Computed values

formula, symmetry, case, functional, remark, result, measured
Mg4SSe3, Pm-3m, -, r2SCAN meta-GGA, "doubtful: the k-mesh, or the interpolation on it, may be too coarse", directionally averaged lattice thermal conductivity κ_L at 300 K 8.882 W/(m·K); average lattice thermal conductivity of the isotopically pure crystal at 300 K 9.002 W/(m·K), -
B2 FeSi, -, at 6 GPa, GGA-PBEsol, -, calculated band-gap energy 0.00 eV, "FeSi (ε, B20, P213) at ambient pressure: band gap = 0.06 eV"
BaNa2SnS2Se2, C2, -, PET-OMAD-S (machine-learned potential), without LO-TO splitting, ω_max(Γ) 332 cm-1, -
2H-ScCuO2, -, -1% uniaxial strain along [1-100], r²SCAN+D3(BJ)-ATM, -, lowest Γ-point phonon frequency excluding acoustic modes (imaginary reported as negative) 50.90 cm-1; mean electronic dielectric constant ε_∞ 5.535; long-wavelength index of refraction (isotropic average) 2.353, -
LaAg3Zn2, P6/mmm, -, GGA-PBEsol, -, "C33 143.0 GPa; C44 39.63 GPa; ħω_p (directional average) 4.652 eV; unscreened plasma energy in the basal plane 3.655 eV; bare c-axis plasma frequency ω_p,c 6.180 eV; orientation-averaged ρλ product 13.02 10⁻¹⁶ Ω m²", -
alpha-As2Te3, C2/m, -1.5% uniaxial strain along [001], r²SCAN+D3(BJ)+SOC, -, strain-induced change in total energy 0.745 meV per atom; uniaxial stress (tension positive) -0.553 GPa, -
CuAl2AsTe2, I-4m2, -, DD-r²SCANH, -, calculated band-gap energy 1.86 eV, -
RbSi2N2I3, Pmmn, on the lattice of RbC2N2I3, HSE06 hybrid DFT, -, calculated band-gap energy 0.00 eV, -
TaNbW2C3, R3m, -, SOGGA, -, density of states within about 0.2 eV of the Fermi energy 0.424 states/eV per atom, -
Sc3Sb2Te, Immm, -, BEEF-vdW, -, density of states within about 0.4 eV of the Fermi energy 0.495 states/eV per atom, -
Mn4Co4BiSb3, P-43m, on the lattice of Mn4Rh4BiSb3, r2SCAN meta-GGA, "doubtful: the cells may be in different spin or electronic states, so their differences needn't come from the stated change; without LO-TO splitting", ω_max(Γ) 202 cm-1, -
TaMo2Si2C5, P3m1, -, GGA-PBEsol, -, average volume per atom 11.9 Å3/atom, -
BaCu2Se2, P-3m1, -, GGA-PBEsol, -, E_f -0.83 eV atom⁻¹, -
wurtzite HgS, P63mc, -, GGA-PBEsol, -, "directionally averaged lattice thermal conductivity κ_L at 300 K 1.757 W/(m·K); κ_L (⊥ c, 300 K) 1.661 W/(m·K); average lattice thermal conductivity of the isotopically pure crystal at 300 K 1.762 W/(m·K)", -
Ga2Al2N3P, Cmm2, -, mBEEF, doubtful, orientationally averaged effective hole mass (harmonic average) 0.404 mₑ, -
AgPS, Pnma, -, r2SCAN meta-GGA, -, average volume per atom 20.7 Å3/atom, -
Ga7N2P2As3, R3m, "+1.5% biaxial strain in the (0001) plane, other dimensions held", HSE06 hybrid DFT, -, calculated band-gap energy 0.00 eV, -
ZnCd3Te4, Pmm2, -, DD-r²SCANH, -, calculated band-gap energy 1.90 eV, -
WCuNi2, I-4m2, on the lattice of WPtNi2, GGA-PBEsol, -, density of states within about 0.2 eV of the Fermi energy 0.982 states/eV per atom; average v_F 2.094 10⁵ m/s; maximum spin magnetic moment on a single atom 0.000 μ_B, -
WMoS4, P-6m2, -, revPBE0, -, calculated band-gap energy 2.05 eV, "WMoS4 (alloy, P63/mmc): band gap = 1.4 eV (photoluminescence at ambient conditions)"
TiSi2O6, P-31m, -, HSE06 hybrid DFT, -, calculated lowest direct band-gap energy E_dir 4.112 eV, -
Ag6Au2TeSe3, R3, -, GGA-PBEsol, -, E_f -0.01 eV atom⁻¹, -
Nb4AlC2P, P-6m2, -, HSE06 hybrid DFT, -, average volume per atom 13.9 Å3/atom, -
Lu2O2Te, P-3m1, on the lattice of Lu2O2Se, GGA-PBEsol, without LO-TO splitting, ω_max(Γ) 516 cm-1, -
Sr2SnGaSi, Pm, -, HSE06 hybrid DFT, without LO-TO splitting, ω_max(Γ) 350 cm-1, -
LiBeP, R-3m, -, r2SCAN meta-GGA, -, orientationally averaged effective hole mass (harmonic average) 0.345 mₑ, -
TaV5C3, R3, -, PET-MAD-S 1.6 (machine-learned potential), -, lowest Γ-point phonon frequency excluding acoustic modes (imaginary reported as negative) 172.4 cm-1, -
MoN2F4, P-1, -0.8% uniaxial strain along [100], rMS-RPBEl, -, calculated band-gap energy 0.41 eV, -
Ca2Co2Ge2C, C2/m, -, r2SCAN meta-GGA, -, density 5.124 g/cc; average nearest-neighbor distance ⟨d_NN⟩ 2.164 Å; cell length a 10.70 Å; lattice parameter b 4.000 Å; cell length c 6.961 Å; β (conventional cell) 129.4 °, -
MgCu2In2S5, Cm, -, r2SCAN meta-GGA, -, lowest Γ-point phonon frequency excluding acoustic modes (imaginary reported as negative) 47.51 cm-1, -
Cd3HgZn3Te7, R3m, -, r2SCAN meta-GGA, -, E_f -0.49 eV atom⁻¹, -
Ba2AlVO6, Fm-3m, -, N12, doubtful, orientationally averaged effective hole mass (harmonic average) 1.310 mₑ, -